First-principles data

[SOGGA] Cs2K2ZnSb2 in R-3m: V/N = 45.2 Å³/atom
[LAK] IrGe2 in P6/mmm: heat of formation = 0.76 eV per atom
[r²SCAN] V2Te in I4/mmm: V/N = 15.9 Å³/atom
[SCAN+rVV10] PtNiTe4 in C2/m: N(E) within ~0.2 eV of E_F = 0.482 states/eV per atom
[SOGGA] Na2GeN2 in I4/mmm, +1.5% biaxial strain in the (100) plane (remark: without LO-TO splitting): highest-frequency Γ mode without LO–TO splitting = 942 cm⁻¹
[r²SCAN] Zr2PdAl3 in R-3m, +3% uniaxial strain along [1-100]: mean strain normal to the load axis = -0.623 %
[PBEsol] thortveitite-type In2Si2O7, -1.6% uniaxial strain along [010]: V/N = 11.9 Å³/atom [measured: unstrained In2Si2O7 (C2/m): volume 11.89 Å³/atom (300 K, diffraction)]
[PBEsol] Sr2CAs2BrI in Cm: effective mass of electrons = 2.17 m0
[SevenNet-0+D3(BJ) (machine-learned potential)] scheelite-type ScVO4, -0.75% biaxial strain in the (001) plane: V/N = 10.5 Å³/atom [measured: unstrained ScVO4 (I41/amd): volume 11.79 Å³/atom (296 K, diffraction)]
[r²SCAN] SrAlInSnO6 in R3: frequency of the highest optical mode at Γ in the computed cell = 686.9 cm⁻¹, mixing enthalpy with respect to R3 SrIn2SnO6 and R3 SrAl2SnO6 = -2.172 meV atom⁻¹
[PBEsol] ordered Na0.25K0.75Br in Cmmm: effective mass of electrons = 0.36 m0
[PBEsol] Ga3BP4 in P-4m2: single-crystal elastic constant C13 = 67.87 GPa, single-crystal elastic constant C33 = 174.2 GPa, single-crystal elastic constant C44 = 76.78 GPa, Voigt-Reuss-Hill Poisson ratio ν_VRH = 0.238, empirical Vickers hardness estimate = 9.531 GPa, polycrystalline longitudinal elastic wave velocity v_l = 6.754 km s⁻¹
[BEEF-vdW] Ba4Pt4Zn3Cd in Imm2: V/N = 28.0 Å³/atom
[r2SCAN+rVV10] HfZrTi8Mn2 in P-1: heat of formation = -0.03 eV per atom
[HSE06] Mg2CdSc6In3 in C2/m, +2.4% biaxial strain in the (100) plane: N(E) within ~0.4 eV of E_F = 0.614 states/eV per atom, energy relative to the unstrained structure = 9.358 meV atom⁻¹, mean in-plane stress σ_∥ (positive = tensile) = 2.651 GPa
[r²SCAN] ZnAl4Sb4S in R3m, +3.38% shear strain between [0001] and [1-100]: energy relative to the unstrained structure = 2.644 meV atom⁻¹, shear stress = 0.894 GPa
[LDA] Ca4Ta2O9 in P63/m (remark: doubtful: it includes the strain energy of another functional's geometry): heat of formation = -3.43 eV per atom
[r2SCAN+SOC] ScCu2Au2Sn in Imm2: computed band-gap energy = 0.00 eV
[BLYP] SrIr2O6 in P-31m: magnetic moment = 0.07 Bohr magnetons per atom
[r²SCAN] LiMgSeCl in R3m: computed direct band gap = 3.748 eV
[vdW-DF3-opt1] SrPtTeO6 in P312, -1.5% biaxial strain in the (0001) plane: V/N = 14.0 Å³/atom
[r²SCAN] In2B2N3As in Pmm2: heat of formation = 0.03 eV per atom
[HSE06] SrInP in P3m1, on the lattice of SrInAs: computed band-gap energy = 0.80 eV
[r²SCAN] thortveitite (Sc2Si2O7) in C2/m, +0.5% uniaxial strain along [001]: V/N = 11.5 Å³/atom [measured: unstrained Sc2Si2O7 (C2/m): volume 11.47 Å³/atom (diffraction)]
[PBEsol] Ta2NiAl3 in P63/mmc: electron-phonon resistivity at 300 K = 16.9 μΩ·cm
[r²SCAN] Mg6ZrO8 in Fm-3m: V/N = 10.5 Å³/atom
[LDA] Pb4SSe2Te in Cmmm: computed band-gap energy = 0.00 eV
[HISS] Lu3Ru2In in P4/mmm: N(E) within ~0.4 eV of E_F = 0.350 states/eV per atom
[PBEsol] CuAg2Al3S6 in C2: heat of formation = -0.76 eV per atom
[r²SCAN] ordered Mn2Ga0.5Al0.5 in Cmmm, -1.2% biaxial strain in the (001) plane: N(E) within ~0.2 eV of E_F = 0.976 states/eV per atom, energy relative to the unstrained structure = 4.709 meV atom⁻¹, mean in-plane stress σ_∥ (positive = tensile) = -5.866 GPa
[HSE06] Sn2Cd2STe2Se in Pm (remark: doubtful: it includes the strain energy of another functional's geometry): heat of formation = -0.36 eV per atom
[HISS+SOC] Al8P4As3Sb in P3m1: computed direct band gap = 1.341 eV, hole effective mass m_h* harmonically averaged over directions = 0.268 m0